Simulation summary

Calculations on 4H-SnS2 (+2.25% [1-100]/[11-20] shear strain) with HISS+SOC yield a computed lowest direct bandgap of 2.819 eV. Experiment gives unstrained SnS2 (CdI2 type, P-3m1) a smallest direct gap of 2.88 eV (single crystal, forbidden direct transitions, optical absorption).

Calculations on BaMgTl2Cl6 (R-3) (on the lattice of SrMgTl2Cl6) with DFT-r2SCAN yield a computed lowest direct bandgap of 4.472 eV.

Calculations on ZnTe (P63mc) with DSH yield a computed lowest direct bandgap of 2.592 eV. As measured, ZnTe (F-43m) has a band gap of 2.26 eV (298 K).

Calculations on Al3BP4 (#25) with M05 yield a computed lowest direct bandgap of 2.620 eV.

Calculations on ScNbO4 (C2/m) with DD-PBE0 yield a computed lowest direct bandgap of 5.717 eV. In experiments on ScNbO4 (monoclinic wolframite-type, P2/c), the band gap is 4.8 eV (powder, UV-vis diffuse reflectance).

With DFT-HSE06, we obtain for BaZrN2 (#122) a computed lowest direct bandgap of 3.158 eV. When BaZrN2 (P4/nmm) is measured, the smallest direct gap is 1.99 eV (298 K, diffuse reflectance).

With DFT-PBEsol, we obtain for ZnAlPS (R3m) a computed lowest direct bandgap of 1.972 eV.

With vdW-DF3-opt2, we obtain for BeCd3Se4 (#121) (keeping the BeZn3Se4 lattice) a computed lowest direct bandgap of 1.397 eV.

With HISS, we obtain for LiBiS2 (R-3m) a computed lowest direct bandgap of 3.102 eV.

Calculations on columbite-type SnO2 (biaxial ε_∥ = +0.8%, (001) plane) with DFT-PBEsol yield a computed lowest direct bandgap of 1.168 eV. In experiments on SnO2 (Pbcn), the band gap is 3.74 eV (film, optical transmission).

With mBEEF, we obtain for wurtzite CdSe (biaxial ε_∥ = -2%, (10-10) plane) a computed lowest direct bandgap of 1.268 eV. As measured, unstrained CdSe (P63mc) has a band gap of 1.7 eV (bulk).

With DFT-HSE06, we obtain for ordered NaAl0.5Ga0.5S2 (#82) a computed lowest direct bandgap of 4.281 eV.

Calculations on NaPS2 (#15) with DFT-HSE06 yield a computed lowest direct bandgap of 2.222 eV.

With QSGW, we obtain for LiGaS2 (I-42d) (on the lattice of LiInS2) a computed lowest direct bandgap of 4.806 eV. In experiments on unstrained LiGaS2 (orthorhombic Pna21), the band gap is 4.15 eV (single crystal, optical absorption).

With DD-r2SCANH, we obtain for K4HgSb2 (R-3m) a computed lowest direct bandgap of 1.980 eV.

With optB88-vdW, we obtain for HfSn2S6 (#148) (at p = 0.5 GPa) a computed lowest direct bandgap of 0.595 eV.

With HISS, we obtain for zinc-blende CdS (F-43m) (-1% uniaxial strain along [001]) a computed lowest direct bandgap of 2.545 eV. In experiments on unstrained CdS (sphalerite, F-43m), the band gap is 2.42 eV (298 K).

With rev-vdW-DF2, we obtain for Bi2S2Se (#166) a computed lowest direct bandgap of 0.485 eV.

Calculations on RbSnScF6 (P1) with DFT-HSE06 yield a computed lowest direct bandgap of 6.017 eV.

Calculations on ScGaCO (#166) (keeping the ScAlCO lattice) with DFT-HSE06 yield a computed lowest direct bandgap of 2.373 eV.

With DFT-HSE06, we obtain for AgBC4N4 (#215) ([001] axis strained uniaxially by -2%) a computed lowest direct bandgap of 6.041 eV.

With HSE06+D3, we obtain for LaPtI (#164) (biaxial ε_∥ = +1.5%, (0001) plane) a computed lowest direct bandgap of 1.506 eV, a strain energy per atom of 3.801 meV per atom and a mean in-plane stress σ_∥ (positive = tensile) of 1.013 GPa.

Calculations on Ba2CaWO6 (#87) with DFT-HSE06 yield a computed lowest direct bandgap of 4.334 eV. When Ba2CaWO6 (I4/m) is measured, the optical gap is 3.6 eV (at room temperature, from the onset of optical absorption).

With r2SCAN+D3(BJ), we obtain for zinc blende InP (+2.4% [110]/[001] shear strain) a computed lowest direct bandgap of 0.925 eV. Measurements on unstrained InP (cubic (-43m), F-43m) find a band gap of 1.35 eV.

Calculations on ZrTiSnSe6 (#156) ([0001] axis strained uniaxially by +0.5%) with HSE06+D3 yield a computed lowest direct bandgap of 0.927 eV, a strain energy per atom of 0.053 meV per atom and a tension-positive uniaxial stress of 0.117 GPa.

With DFT (LDA), we obtain for WMo2S2Se4 (#8) a computed lowest direct bandgap of 1.242 eV.

Calculations on RbKHgTe (#216) with rMS-RPBEl yield a computed lowest direct bandgap of 2.162 eV.

Calculations on CsNaLiTaS4 (#82) (at p = 4 GPa) with SCAN0 yield a computed lowest direct bandgap of 4.606 eV.

With DD-RSH-CAM, we obtain for ordered In0.75Al0.25As (#156) (biaxial ε_∥ = +1.5%, (0001) plane) a computed lowest direct bandgap of 0.770 eV.

Calculations on BaSn2Te3 (#164) with DFT-HSE06 yield a computed lowest direct bandgap of 1.143 eV.

Calculations on TeSe2 (#12) with rev-vdW-DF2 yield a computed lowest direct bandgap of 0.825 eV.

With DFT-r2SCAN, we obtain for Ca4PAsBr2 (#10) a computed lowest direct bandgap of 1.808 eV.